DFT results

Crystal; Space group; Case; Theory; Volume [Å³/atom]; lab value
NaLiO; F-43m, #216; -; rSCAN; 11.4; -
WInO4; Cmmm, #65; +1% biaxial strain in the (001) plane; vdW-DF-cx; 12.4; -
InGaS3; Cmc21; -; rVV10; 23.1; -
ordered AlP0.4As0.6; I-4m2, #119; -; WC; 21.9; -
VSn3Se8; P2/m; -; r²SCAN+D3(BJ); 24.8; -
zinc blende aluminum nitride; -; at 3 GPa; MEAM (force field); 10.3; AlN (P63mc) at ambient pressure: volume = 10.43 Å³/atom (diffraction)
Au2ZnSiTe4; I-4, #82; -; HSE06 hybrid DFT; 29.2; -
BaZnSi3; I-4m2, #119; -; DFT-LDA; 19.6; -